Calculations on α-bismuth orthotantalate with DFT-r2SCAN yield a calculated minimum direct band gap of 3.521 eV. Measurements on BiTaO4 (P-1) find a band gap of 2.77 eV (powder, UV-visible diffuse reflectance). With revM06, we obtain for LaAuSe₂ [#7] a calculated minimum direct band gap of 4.281 eV. Calculations on SrCaCu2As2 [P-3m1] (+0.75% uniaxial strain along [0001]) with DFT-r2SCAN (remark: doubtful: the gap is so narrow that the bands may be crossed or inverted) yield a calculated minimum direct band gap of 0.659 eV. With v2-sregTM, we obtain for YInHf₂O₇ [#74] (using the YInIr₂O₇ cell parameters) a calculated minimum direct band gap of 1.715 eV. With HSE06+D3, we obtain for C₁₈H₁₀Cl₂O₂Te₂ [#14] a calculated minimum direct band gap of 1.694 eV. Calculations on ZnGa₂S₂TeSe [#1] (uniaxial strain ∥ [001]: +1.6%, transverse dimensions constant) with DFT-HSE06 yield a calculated minimum direct band gap of 2.490 eV, an optical transition energy (median) of 6.288 eV, an E(ε) − E(0) of 1.761 meV/atom and a stress along the uniaxial loading direction (positive for tension) of 1.524 GPa. With DFT (LDA), we obtain for Al₇PAs₆ [#160] (+2% isotropic strain within the (0001) plane) a calculated minimum direct band gap of 1.525 eV. Calculations on SrCuInS₃ [#63] (uniaxial [001] strain of -0.5%) with DFT-HSE06 yield a calculated minimum direct band gap of 1.606 eV. With DFT (LDA), we obtain for HgGa₄As₄S [#160] a calculated minimum direct band gap of 0.160 eV. Calculations on Ga4AlInN6 [Cmmm] (-0.8% uniaxial strain along [001]) with HISS yield a calculated minimum direct band gap of 3.450 eV, an E(ε) − E(0) of 0.542 meV/atom and a stress along the uniaxial loading direction (positive for tension) of -2.205 GPa. Calculations on Hf₃Br₂Cl₄ [#156] with HSE06+D3 yield a calculated minimum direct band gap of 2.135 eV and a harmonic average of the effective mass of holes over crystal directions of 0.516 m_0. Calculations on krypton (Kr) [#229] (external pressure of 3 GPa) with HSE06+D3 yield a calculated minimum direct band gap of 8.916 eV. When Kr (solid, Fm-3m) at ambient pressure is measured, the band gap is 11.6 eV (single crystal).